Computed values

Crystal  Symmetry  Case  Theory  Remark  Result  lab value
Sr2HfSnO6  C2/m  neutral O vacancy (3-fold site), 30-atom cell, from the pure elements  r²SCAN  -  E_form 5.2 eV  -
AuPt  P4/mmm  (110) surface, 5.9 Å film  SevenNet-l3i5 (machine-learned potential)  -  surface energy γ 1.4 J m-2  -
KRbSr2Cl6  Cmmm  -  PBE  -  mean high-frequency relative permittivity 2.466; mean long-wavelength refractive index 1.570  -
YZnAsO  P4/nmm  (100) surface, 7.9 Å film  PBE  -  ionization potential (IP) 3.6 eV  -
Pb2SeTe  R-3m  P substituting for Se, 1 in 7  PBE  -  length of lattice vector a 4.493 angstrom; lattice parameter c 22.14 angstrom; mean dopant-site bond length (CN = 6) 2.960 angstrom; volume change per atom -1.690 %  -
intermetallic HfZrGa  #46  -  PET-OMAD-S (machine-learned potential)  -  Hill shear modulus 53.37 GPa; VRH Young's modulus 137.2 GPa; max. Γ phonon freq. (computed cell) 233.7 1/cm; energy of mixing ΔE_mix (reference states: Zr2Ga and Hf2Ga, both in space group I4/mcm) 0.908 meV per atom; ν_VRH 0.285; isotropic aggregate V_P 4.282 km s⁻¹  -
gallium phosphide (GaP)  -  (110) surface plane, 17.3 Å film  rSCAN  doubtful: it includes the strain energy of another functional's geometry  surface energy γ 0.9 J m-2  surface energy 1.5 J/m² (single crystal, (110) face, indentation bend fracture)
copper indium telluride (CuInTe2)  #12  -  PET-OMAD-S (machine-learned potential)  -  volume 24 A^3/atom  CuInTe2 (I-42d): volume 29.33 Å³/atom (diffraction)
indium aluminum gallium nitride (In3AlGa2N6)  #12  -  PBE  -  bulk modulus B_0 185 GPa  -
titanium palladium silicide (TiPdSi2)  #11  (010) surface plane, 3.5 Å film  LDA  -  E_vac − E_F 4.6 eV  -
calcium copper oxide (Ca2CuO3)  #71  (010) surface plane, 7.6 Å film  MACE-MPA-0 (machine-learned potential)  -  surface energy γ 1.0 J m-2  -
rock salt LaTe  #225  -  rVV10  -  DOS near E_F (about ±0.2 eV) 0.709 states/eV per atom; mean magnitude of the group velocity on the Fermi surface 6.411 10⁵ m/s  -
WMoSe2Te2  #8  -  rev-vdW-DF2  -  volume 23 A^3/atom  -
schreibersite (Fe3P)  -  point defect S_{P}, 12.5% S  PBE  -  DOS near E_F (about ±0.4 eV) 0.913 states/eV per atom; electron spin polarization in an energy window around E_F -33.13 %; net spin magnetisation per cell 45.53 Bohr magnetons; largest local spin magnetic moment μ_spin 2.247 Bohr magnetons  -
rubidium bismuth aluminum oxide (Rb2Bi2Al2O7)  #164  -  PBE  doubtful  hole effective mass m_h* harmonically averaged over directions 2.041 m_0  -
SnPbSi2Ge4  Cm  -  PET-OMAD-S (machine-learned potential)  -  volume 25 A^3/atom  -
GeHfO4  #216  point defect In_{Hf}, 1 in 4  PBEsol  -  net spin magnetisation per cell 1 Bohr magnetons; largest local spin magnetic moment μ_spin 0.155 Bohr magnetons  -
InGa4AlN6  P3  -  PET-OMAD-S (machine-learned potential)  -  bulk modulus B_0 173 GPa  -
yttrium bismuth oxide (Y2BiO2)  #139  (101) surface plane, 7.4 Å film  PBEsol  -  E_vac − E_F 2.8 eV  -
rock-salt ZrN  Fm-3m  -  PW91  -  volume 12 A^3/atom  volume 11.99 Å³/atom (diffraction)
chalcopyrite AgInSe2(110) surface  -  8.8 Å film  PBEsol+D3(BJ)  -  CBM depth below vacuum 4.7 eV  -
chromium oxide (CrO3)  #40  point defect N_{O} (site 2 of 3), 16.7% N  r²SCAN+rVV10  -  calculated width of the largest electronic gap close to E_F 0.855 eV; calculated electronic gap between occupied and empty levels 0.855 eV  undoped CrO3 (Ama2): optical gap 2.0 eV (crystalline)
lithium tantalum niobium oxide (Li2TaNbO6)  #146  neutral point defect H_{i}, 40-atom cell, from the pure elements  PBE  -  E_form 1.5 eV  -
intermetallic IrPtAu2  #187  -  PBE  -  DOS near E_F (about ±0.2 eV) 1.242 states/eV per atom  -
Al5PAs4  #44  -  RPBE  doubtful  m_e* 0.34 m_0  -
CoAg  R-3m  (11-20) surface, 5.4 Å film  PBE  -  DOS near E_F (about ±0.2 eV) 1.249 states/eV per atom; electron spin polarization in an energy window around E_F -72.07 %; largest local spin magnetic moment μ_spin 1.891 Bohr magnetons  -
intermetallic SrHf5  #10  -  r²SCAN  -  DOS near E_F (about ±0.2 eV) 1.145 states/eV per atom  -
beta-Sn3N4  P63/m  (0001) surface, 8.6 Å film  PBEsol  -  ionization potential (IP) 5.8 eV  Sn3N4 (Fd-3m): ionisation energy 5.9 eV (film)
IrGe  Pnma  (001) surface, 9.4 Å film  PBEsol  -  E_vac − E_F 4.6 eV  -
indium gallium sulfide (InGaS2)  #164  isolated sheet, 3 layers  PBE+D3(BJ)  -  cleavage energy E_cl 0.3 J m-2  -
scandium indium aluminum nitride (ScIn2AlN4)  #10  -  PBEsol  -  calculated band gap 0.9 eV  -
Sn4S3Se2Te3  #6  point defect Br_{Se} (site 1 of 2), 1 in 4  rVV10  -  DOS near E_F (about ±0.4 eV) 0.297 states/eV per atom  -